GLLB-SC predicts that PbSnSSe (Pm) has a hole mass (harmonic mean over directions) of 0.613 m_e.
TPSS predicts that SrMg2N2 (P4mm) (-1.5% axial strain in the [100] direction) has a hole mass (harmonic mean over directions) of 1.179 m_e.
PBE predicts that a sheet of TlI (+1% biaxial strain in its plane) has a hole mass (harmonic mean over directions) of 0.372 m_e, an energy relative to the unstrained cell of 0.980 meV/atom and a mean in-plane stress, positive in tension of 0.247 N/m.
LDA predicts that LiNa5S6 (Amm2) has a hole mass (harmonic mean over directions) of 0.869 m_e.
rev-vdW-DF2 gives Ag2TiWS6 (R3) a hole mass (harmonic mean over directions) of 0.877 m_e.
PBE predicts that K3NbO8 (I-42m) (remark: doubtful) has a hole mass (harmonic mean over directions) of 4.192 m_e.
PBE gives a 2D sheet of molybdic anhydride (MoO3) (in-plane εxx = εyy = +0.75%) a hole mass (harmonic mean over directions) of 1.268 m_e, an energy relative to the unstrained cell of 0.558 meV/atom and a mean in-plane stress, positive in tension of 0.974 N/m.
PBEsol gives Pb2MgSe2Te (P-3m1) (+2.4% uniaxial strain along [0001]) (remark: doubtful: the gap is so narrow that the bands may be inverted) a hole mass (harmonic mean over directions) of 0.230 m_e.
PBEsol gives BiGaS3 (R3c) a hole mass (harmonic mean over directions) of 0.516 m_e.
GLLB-SC gives In2GaP3 (Imm2) (+0.75% axial strain in the [100] direction) a hole mass (harmonic mean over directions) of 0.217 m_e.
PBE predicts that K3PS2Se2 (Fmm2) has a hole mass (harmonic mean over directions) of 1.304 m_e, a shear modulus (Hill average) of 7.35 GPa and a Young's modulus (Hill average) of 19.06 GPa.
revPBE predicts that Ga2AlP3 (Cmc2_1) (biaxially strained by +0.8% in the (100) plane) has a hole mass (harmonic mean over directions) of 0.328 m_e.
GFN1-xTB (tight binding) predicts that AlB3N4 (Imm2) (remark: doubtful: it relaxed to a cell whose proportions differ from the given one's by over 8%) has a hole mass (harmonic mean over directions) of 1.358 m_e.
PBEsol gives TiSiC2 (R3m) a hole mass (harmonic mean over directions) of 1.374 m_e, a shear modulus (Hill average) of 64.37 GPa, a Young's modulus (Hill average) of 173.4 GPa, an elastic constant C11 of 348.7 GPa and an elastic constant C12 of 112.9 GPa.
r2SCAN gives a 2D sheet of SnPtSSe3 a hole mass (harmonic mean over directions) of 0.424 m_e.
PBE predicts that KSc2AgS4 (P2/m) (at the lattice parameters of KSc2AgSe4) has a hole mass (harmonic mean over directions) of 0.509 m_e.
PBE predicts that lanthanum copper oxytelluride (LaCuOTe) (P4/nmm) ([110], [001] shear strain component = +4.5%) has a hole mass (harmonic mean over directions) of 0.456 m_e, an energy relative to the unstrained cell of 1.209 meV/atom and a shear stress of 0.722 GPa.
PBE gives Ga4Al2P5As (Cm) (+2% biaxial strain in the (001) plane) a hole mass (harmonic mean over directions) of 0.284 m_e.
When GaSe (P63mc) is measured, the hole mass is 1.17 m_e (film, 3 layers, in the basal plane, room-temperature ARPES). LDA predicts that δ-gallium monoselenide (P6_3mc) (uniaxially strained by +1% along [11-20], zero transverse strain) has a hole mass (harmonic mean over directions) of 0.195 m_e.
PBE gives KLaO2 (R-3m) (+2.4% biaxial strain in the (10-10) plane) (remark: doubtful) a hole mass (harmonic mean over directions) of 1.436 m_e.
TPSS predicts that tetragonal barium metatitanate (P4mm) (+1% axial strain in the [001] direction) (remark: doubtful) has a hole mass (harmonic mean over directions) of 1.272 m_e.
In experiments on ZnS (phase not stated), the hole mass is 0.59 m_e. PBE gives 15R-zinc monosulfide a hole mass (harmonic mean over directions) of 0.389 m_e.
RPBE predicts that Cd3HgZn2S6 (Cm) (+1.2% axial strain in the [100] direction) has a hole mass (harmonic mean over directions) of 0.394 m_e.
PBE gives a 2D sheet of In2SeS (in-plane εxx = εyy = +0.5%) a hole mass (harmonic mean over directions) of 3.438 m_e.